{"formula": "NbTiGe", "sg": "I4/mmm", "xc": "DFT-LDA", "computed energy gap [eV]": 0.00}
{"formula": "Li3SeH", "sg": "Pm-3m", "xc": "hybrid DFT (HSE06)", "computed energy gap [eV]": 4.51}
{"formula": "Mg2SiS4", "sg": "Fd-3m", "xc": "DFT-LDA", "computed energy gap [eV]": 1.09}
{"formula": "Si4As7N", "sg": "R3", "xc": "vdW-DF2", "computed energy gap [eV]": 0.00}
{"formula": "full-Heusler TiFe2Ge", "sg": "Fm-3m", "case": "on the lattice of TiFe2Si", "xc": "DFT (r2SCAN)", "computed energy gap [eV]": 0.53}
{"formula": "TiIr2Al", "sg": "I4/mmm", "xc": "hybrid DFT (HSE06)", "computed energy gap [eV]": 0.00}
{"formula": "Sc6Sn2SiTe3", "sg": "C2/m", "case": "at 0.5 GPa", "xc": "hybrid DFT (HSE06)", "computed energy gap [eV]": 0.00}
{"formula": "Si2ClF5", "sg": "I4mm", "xc": "GW (G₀W₀@r²SCAN)", "computed energy gap [eV]": 7.49}
{"formula": "Co5Al", "sg": "Amm2", "xc": "GAM", "computed energy gap [eV]": 0.00}
{"formula": "ordered MgSiP0.5Sb0.5As", "sg": "C2", "case": "+1.5% biaxial strain in the (001) plane", "xc": "DD-RSH-CAM", "computed energy gap [eV]": 1.63}
{"formula": "ordered Mg0.4Cd0.6S0.8Se0.2", "sg": "Imm2", "case": "+1.5% biaxial strain in the (001) plane, other dimensions held", "xc": "hybrid DFT (HSE06)", "computed energy gap [eV]": 2.57}
{"formula": "TiMoSe4", "sg": "P-6m2", "xc": "PBEsol+SOC", "computed energy gap [eV]": 0.00}
{"formula": "B2NP", "sg": "P-4m2", "case": "+2% uniaxial strain along [001]", "xc": "DFT (PBEsol)", "computed energy gap [eV]": 0.37}
{"formula": "YTaN2O", "sg": "Pmc2_1", "xc": "hybrid DFT (HSE06)", "computed energy gap [eV]": 2.49, "measured": "YTaN2O (alloy, Pnma): band gap 2.1 eV (diffuse reflectance)"}
{"formula": "HgPbF6", "sg": "R-3", "xc": "hybrid DFT (HSE06)", "computed energy gap [eV]": 2.96}
{"formula": "In2Al5Sb4As3", "sg": "R3m", "xc": "DFT (PBEsol)", "computed energy gap [eV]": 0.29}
{"formula": "PbCl4", "sg": "I-42m", "case": "at 1.5 GPa", "xc": "sX-LDA", "computed energy gap [eV]": 2.39}
{"formula": "La2Zn3", "sg": "P-3m1", "xc": "HSEsol+SOC", "computed energy gap [eV]": 0.00}
{"formula": "ordered Hg0.4Mg0.6S0.4Te0.6", "sg": "R3m", "xc": "hybrid DFT (HSE06)", "computed energy gap [eV]": 0.44}
{"formula": "KAgZrF6", "sg": "P312", "xc": "SCAN0", "computed energy gap [eV]": 6.33}
{"formula": "HfZr3Ge2N2", "sg": "P3m1", "case": "on the lattice of HfZr3Sn2N2", "xc": "DFT (PBEsol)", "computed energy gap [eV]": 0.00}
{"formula": "ScZn2SbS3O3", "sg": "P1", "xc": "hybrid DFT (HSE06)", "computed energy gap [eV]": 1.97}
{"formula": "BaMoO4", "sg": "Cmcm", "case": "on the lattice of SrMoO4", "xc": "DD-PBE0", "computed energy gap [eV]": 6.38, "measured": "unstrained BaMoO4 (scheelite, I41/a): optical gap 4.47 eV (powder, ball-milled 30 min at 850 rpm, crystallite size 27 nm, UV-Vis absorption)"}
{"formula": "TlVOBr3Cl", "sg": "P1", "xc": "TM", "computed energy gap [eV]": 0.39}
{"formula": "LiNbO2", "sg": "P6_3/mmc", "case": "+1% uniaxial strain along [11-20]", "xc": "MN12-SX", "computed energy gap [eV]": 2.41}
{"formula": "NiTe5", "sg": "Cmmm", "case": "at 1.5 GPa", "xc": "hybrid DFT (HSE06)", "computed energy gap [eV]": 0.00}
{"formula": "SrPbSO6", "sg": "P312", "xc": "DSH", "computed energy gap [eV]": 4.46}
{"formula": "Be2SnPbP4", "sg": "I-4", "xc": "hybrid DFT (HSE06)", "computed energy gap [eV]": 0.85}
{"formula": "ordered Sb2Se2Te0.5S0.5", "sg": "P2/m", "case": "-0.5% biaxial strain in the (001) plane", "xc": "HISS", "computed energy gap [eV]": 0.56}
{"formula": "K2PtS2", "sg": "Cmc2_1", "case": "at 1 GPa", "xc": "GW (G₀W₀@PBE)", "computed energy gap [eV]": 2.61}
{"formula": "Hf2Al", "sg": "I4/mcm", "case": "on the lattice of Hf2Si", "xc": "hybrid DFT (HSE06)", "computed energy gap [eV]": 0.00}
{"formula": "PdCuZn", "sg": "I4mm", "case": "on the lattice of PdAuZn", "xc": "hybrid DFT (HSE06)", "computed energy gap [eV]": 0.00}